Computed values

[PBEsol] Al₄PtNi (P4/mmm, tetragonal): V/N = 16.0 Å^3/atom
[LDA] Pd₃ScCa₂, (101)-oriented film, thickness ≈ 10 Å, indices referred to the ordered cell, La substituted for the outermost Ca: mean density of states in a window of roughly ±0.2 eV centred on EF = 0.719 states/eV per atom
[PET-OMAD-S (machine-learned potential)] MoYN₃ (P2₁/m, monoclinic): formation energy per atom = -1.02 eV per atom
[HSE06] Zn₃Mg₂S₂O₃ (P1, triclinic): average distance from S to its 4 nearest neighbors = 2.355 Å
[DD-RSH-CAM] dicalcium aluminate (Ima2, orthorhombic), Ag dopant on an Al site (Ag_Al) (4-fold site), on 1 of 8 sublattice sites: computed maximum bandgap in the neighbourhood of the Fermi energy = 3.987 eV, computed energy of the lowest unoccupied state relative to the highest occupied state = 2.530 eV, M_tot per cell = 0.000 μB, maximum spin magnetic moment on a single atom = 0.334 μB
[r2SCAN0] tetragonal silver gallium sulfide: computed maximum bandgap in the neighbourhood of the Fermi energy = 3.316 eV, computed energy of the lowest unoccupied state relative to the highest occupied state = 3.316 eV; vs experiment: band gap 2.73 eV
[HSE06] Rb3CrH6 (Fm-3m): computed VBM–CBM gap = 4.58 eV
[LDA] FeCo5 (P-62m), (10-10) surface, 14.8 Å film: E_vac − EF = 4.28 eV
[PBEsol] Ru₂YGeSi (I4mm, tetragonal), (100) slab, 4.2 Å thick film: surface energy per unit area = 2.24 J/m^2
[r2SCAN+D3(BJ)-ATM] ScSeS (P2₁, monoclinic), (100) slab, 7.4 Å thick film (remark: doubtful: the cells may differ in a second way, such as a distortion that only some of them made, so their differences needn't come from the stated change): computed Eg^dir = 1.725 eV
[PBEsol+DMFT] Nb2Cu, (001) film, about 9 Å thick, with Zr for the outermost Nb: computed VBM–CBM gap = 0.00 eV
[MACE-MPA-0 (machine-learned potential)] Bi₂BaO₆ (P-31m, trigonal), (11-20) slab, 5.6 Å thick film: surface energy per unit area = 0.70 J/m^2